First-principles data

| crystal | symmetry | case | measured | method | remark | theoretical E_g^dir [eV] |
|---|---|---|---|---|---|---|
| In2Ag2GeSe6 | Cc | based on the r²SCAN-rVV10 crystal structure | band gap = 1.55 eV (300 K, optical absorption edge) | DD-r²SCANH with spin-orbit coupling | - | 1.55 |
| V2ZnBa2O8 | P21/c | structure from r2SCAN relaxation | - | HSE06 with spin-orbit coupling | - | 5.16 |
| manganese phosphorus triselenide | R-3 | based on the r²SCAN-rVV10 crystal structure | band gap = 2.27 eV (rhombohedral van der Waals layered, optical absorption) | mBJ | - | 1.69 |
| geversite (platinum diantimonide) | - | structure from r2SCAN relaxation | smallest direct gap = 0.4 eV | HISS | - | 0.43 |
| 2-manganese tetraphosphide | - | - | MnP4 (monoclinic 8-layer (8L), C2/c): band gap = 0.28 eV (single crystal, thermal gap, twice the resistivity activation energy, resistivity vs temperature) | vdW-DF2 | - | 0.45 |
| fluorite uranium dioxide | - | structure optimized with r2SCAN+U | band gap = 1.87 eV (approximate value) | r²SCAN0 | - | 3.79 |
| orthorhombic iodine | - | - | band gap = 1.3 eV | r²SCANh | - | 1.95 |
| NdAlO3 | R-3c | - | - | DFT-PBEsol | 4f levels left out | 4.30 |
| potassium tetracyanozincate | Fd-3m | - | - | B3LYP | - | 8.28 |
| SnGa4S7 | Pc | structure from r2SCAN relaxation | band gap = 3.1 eV | LC-ωPBE | - | 8.30 |
| normal spinel magnesium aluminate | - | structure from r2SCAN relaxation | - | G₀W₀@PBE | - | 8.32 |
| copper diphosphide | P21/c | - | - | HSEsol | - | 1.54 |
| zircon-type neodymium vanadate | - | structure from r2SCAN relaxation | optical gap = 3.72 eV (at room temperature, by reflectance and optical absorption, on a single crystal) | HISS | 4f levels left out | 5.23 |
| AgPdI3O9 | P-1 | - | - | r²SCANh | - | 2.95 |
| MnPb2O4 | P-421c | structure optimized with r2SCAN+U | - | r²SCANh | - | 2.61 |
| orthorhombic zinc silicon nitride | Pna21 | structure from r2SCAN relaxation | - | mBJ | - | 4.82 |
| BGO (bismuth germanate) | - | structure from r2SCAN relaxation | band gap = 4.1 eV (eulytite, 298 K, approximate) | GLLB-SC | - | 5.99 |
| natisite-type TiLi2GeO5 | - | - | - | B3LYP | - | 6.00 |
| cobalt(II) bromide | P-3m1 | - | CoBr2 (P-3m1): band gap = 3.0 eV (film, 1 layer, scanning tunnelling spectroscopy) | hybrid DFT (HSE06) | - | 3.59 |
| eitelite Na2MgC2O6 | - | - | - | r²SCANh | - | 6.43 |
| InBa2SbSe5 | Cmc21 | - | - | r²SCAN0 | - | 2.96 |
| V4Ba3O13 | C2/c | - | - | PBE+U | it relaxed far from the starting structure | 3.07 |
| europium oxysulfate | C2/c | - | - | HSEsol | - | 3.06 |
| Ta2K3AsSe11 | Cc | - | - | r²SCAN+D3 | - | 1.53 |